At the MACE-MPA-0 (machine-learned potential) level, As2Au4Sc (P42/mnm) shows a volume of 20.1 Å³/atom. According to PBEsol+DMFT, CoNb2Si3 (Cmmm) has a computed band gap of 0.00 eV. At the PBEsol level, CoGe4Ni2Pd (Pm) shows a density of states within about 0.2 eV of the Fermi level of 0.330 states/eV per atom. According to PET-OMat-S (machine-learned potential), MnTa2 (I4/mmm) has a bulk modulus of 216 GPa. At the r2SCAN+D3(BJ) level, S3SeTaW (P3m1) shows a computed band gap of 0.00 eV. According to rVV10, C14H10Br2 (P21/c) (under 1.5 GPa pressure) has a hole mass (harmonic mean over directions) of 4.182 m_e. According to TASK, Br3CsPb (P4/mbm) (-3% uniaxial deformation along [001]) has a hole mass (harmonic mean over directions) of 0.246 m_e. Experiment gives unstrained Br3CsPb (Pnma) a hole mass of 0.26 m_e (angle-resolved photoelectron spectroscopy). According to HSE06, AsBe2P3Si2 (C2) has a computed band gap of 1.67 eV. According to PBEsol, Ir2Ni6PdRu3 (Pmm2) (lattice fixed to that of Fe3Ir2PdNi6) has a density of states within about 0.4 eV of the Fermi level of 1.473 states/eV per atom. At the PBEsol level, Bi2GeIn4Te (I-42m) shows a formation energy of -0.01 eV/atom. At the LDA level, BaLa2O6Sn (P4/mmm) (remark: doubtful: it includes the strain energy of another functional's geometry) shows a formation energy of -2.22 eV/atom. At the CHGNet 0.3.0 (machine-learned potential) level, MnFePt2Ni4 (Pmm2) (+1.6% biaxial strain in the (001) plane) shows an energy relative to the unstrained cell of 1.655 meV/atom and a mean in-plane stress, positive in tension of 1.309 GPa. According to LDA, BiIn (Fm-3m) (remark: without LO-TO splitting) has a highest zone-center phonon frequency of 102 cm-1. According to r2SCAN, ordered Sn0.625Si0.375 (P-4m2) (+1.12% shear, axes [110] and [001]) has a density of states within about 0.2 eV of the Fermi level of 0.079 states/eV per atom, an energy relative to the unstrained cell of 0.450 meV/atom and a shear stress of 0.442 GPa. At the r2SCAN level, GaIn5P6 (P3m1) shows a volume of 24.8 Å³/atom. At the MS-B86bl level, NbSe4Te2V2 (P3m1) (NM calculation) shows a density of states within about 0.2 eV of the Fermi level of 1.248 states/eV per atom.